Computed values

crystal; space group; case; method; average volume per atom [A^3/atom]; observed
zircon-type yttrium vanadate; -; (001) plane strained biaxially by -1.5%; CHGNet 0.3.0 (machine-learned potential); 13.6; unstrained YVO4 (I41/amd): volume 13.28 Å³/atom (diffraction)
tantalum(V) oxide; Cmmm, orthorhombic; -; r2SCAN+D3(BJ); 13.7; Ta2O5 (Pmmm): volume 12.73 Å³/atom (diffraction)
ordered Sn0.6Si0.4; I41/amd, tetragonal; -; GFN1-xTB (tight binding); 28.3; -
Al4Te3SeAt4; P1, triclinic; under 0.5 GPa; r2SCAN+D3(BJ); 35.5; -
Ti3ZnCo2; P4/mmm, tetragonal; -; DFT (r2SCAN); 13.6; -
scandium orthoaluminate; R32, rhombohedral; -; DFT (PBEsol); 10.0; ScAlO3 (Pnma): volume 9.30 Å³/atom (293 K, diffraction)
GaAlNAs; R3m, rhombohedral; -; DFT (PBEsol); 16.3; -
In3Al2P2As3; R3m; -; SevenNet-l3i5 (machine-learned potential); 25.9; -
ZnAl2SnP4; I-42m, tetragonal; -; PET-OMAD-S (machine-learned potential); 21.3; -
Ti2CN; Cmc21; -; DFT (PBEsol); 10.0; -
Rh2In3; P-3m1; -1.6% uniaxial strain along [0001]; DFT (PBEsol); 18.7; -
Mo3Ag; Cmmm, orthorhombic; -; vdW-DF-cx; 15.8; -
Mo3CuAl4; P4/mmm; -; DFT (r2SCAN); 14.6; -
MgIr2In; P4/mmm; -; DFT (PBEsol); 15.6; -
Sc3ZrN4; Cmmm; -; hybrid DFT (HSE06); 11.4; -
Ba3In2As3P; C2, monoclinic; under 4 GPa; hybrid DFT (HSE06); 29.3; -